Calculations on BaSrOSe in P4/mmm, No. 123 with MACE-MPA-0+D3(BJ) (machine-learned potential) (remark: without LO-TO splitting) yield a highest zone-center phonon of 188 cm-1. Calculations on WMoS3Te in P3m1 (+3% biaxial strain in the (0001) plane, other dimensions held) with PBE+D3(BJ) (remark: without LO-TO splitting) yield a highest zone-center phonon of 432 cm-1. With PET-MAD-S 1.6 (machine-learned potential), we obtain for SnSi4C5 in R3m, No. 160 (remark: without LO-TO splitting) a highest zone-center phonon of 930 cm-1. Calculations on SnGe3 in P3m1, No. 156 (strained +1.5% in shear between [1-100] and [11-20]) with PET-MAD-S 1.6 (machine-learned potential) (remark: without LO-TO splitting) yield a highest zone-center phonon of 273 cm-1. With GFN1-xTB (tight binding), we obtain for Si3C5 in P-43m, No. 215 (biaxially strained by -1.5% in the (001) plane) (remark: without LO-TO splitting) a highest zone-center phonon of 849 cm-1. Calculations on Cu3TeS3Cl in R3m, No. 160 (biaxially strained by -1.6% in the (10-10) plane) with DFT-PBE (remark: without LO-TO splitting) yield a highest zone-center phonon of 337 cm-1. When unstrained Cu3TeS3Cl (R3m) is measured, the highest zone-centre phonon is 359 cm⁻¹ (powder, Raman). With r2SCAN+D3(BJ), we obtain for Sc2InGaO6 in R3, No. 146 (remark: without LO-TO splitting) a highest zone-center phonon of 657 cm-1. Calculations on SrMn2O3 in Cmmm, No. 65 with CHGNet 0.3.0 (machine-learned potential) (remark: without LO-TO splitting) yield a highest zone-center phonon of 474 cm-1. With PBE+D3, we obtain for Ga4TeSeS2 in P3m1, No. 156 (remark: without LO-TO splitting) a highest zone-center phonon of 321 cm-1. Calculations on NiAl7 in I4/mmm (+3.6% biaxial strain in the (001) plane) with DFT (LDA) (remark: without LO-TO splitting) yield a highest zone-center phonon of 358 cm-1. With DFT-r2SCAN, we obtain for ω-tantalum metal (remark: without LO-TO splitting) a highest zone-center phonon of 154 cm-1. Calculations on Pt2ZnAg in P4/mmm, No. 123 (biaxially strained by -2% in the (001) plane) with DFT-PBE (remark: without LO-TO splitting) yield a highest zone-center phonon of 211 cm-1. With PET-OMat-S (machine-learned potential), we obtain for TiGe in F-43m (remark: without LO-TO splitting) a highest zone-center phonon of 246 cm-1. With DFT-r2SCAN, we obtain for orthorhombic barium plumbate (uniaxially strained by +0.5% along [100]) (remark: without LO-TO splitting) a highest zone-center phonon of 611 cm-1. Calculations on NbSi in Cmmm, No. 65 with DFT-PBEsol (remark: without LO-TO splitting) yield a highest zone-center phonon of 408 cm-1. Calculations on scandium niobate in P-4m2, No. 115 with MACE-MPA-0 (machine-learned potential) (remark: without LO-TO splitting) yield a highest zone-center phonon of 613 cm-1. Calculations on Ti4AlN3 in P63/mmc, No. 194 (biaxially strained by -2% in the (0001) plane) with PET-MAD-S 1.6 (machine-learned potential) (remark: without LO-TO splitting) yield a highest zone-center phonon of 616 cm-1. In experiments on unstrained Ti4AlN3 (P63/mmc), the highest zone-centre phonon is 596 cm⁻¹ (highest Raman-active mode, E1g, Raman spectroscopy). With DFT (LDA), we obtain for zinc-blende AlP in F-43m (+2.25% shear strain between [110] and [001]) (remark: without LO-TO splitting) a highest zone-center phonon of 443 cm-1. Experiment gives unstrained AlP (F-43m) a zone-centre TO phonon of 54.6 meV (300 K). With DFT-r2SCAN, we obtain for WMo in Cmmm, No. 65 (biaxially strained by +0.8% in the (100) plane) (remark: without LO-TO splitting) a highest zone-center phonon of 241 cm-1. Calculations on ScPb2TaO6 in Amm2, No. 38 (uniaxially strained by +0.5% along [001]) with MACE-MPA-0 (machine-learned potential) (remark: without LO-TO splitting) yield a highest zone-center phonon of 711 cm-1. As measured, unstrained ScPb2TaO6 (Fm-3m) has a highest zone-centre phonon of 823 cm⁻¹ (single crystal, Raman scattering). Calculations on Zn2Hg3SeTe4 in Imm2, No. 44 with PET-MAD-S 1.6 (machine-learned potential) (remark: without LO-TO splitting) yield a highest zone-center phonon of 183 cm-1. With DFT-PBE, we obtain for rock-salt BaTe in Fm-3m (remark: doubtful; without LO-TO splitting) a highest zone-center phonon of 89 cm-1. With PET-OMat-S (machine-learned potential), we obtain for Cd5HgS2Se4 in P3m1, No. 156 (remark: without LO-TO splitting) a highest zone-center phonon of 270 cm-1. Calculations on cubic SrSnO3 in Pm-3m with DFT-PBEsol (remark: without LO-TO splitting) yield a highest zone-center phonon of 694 cm-1.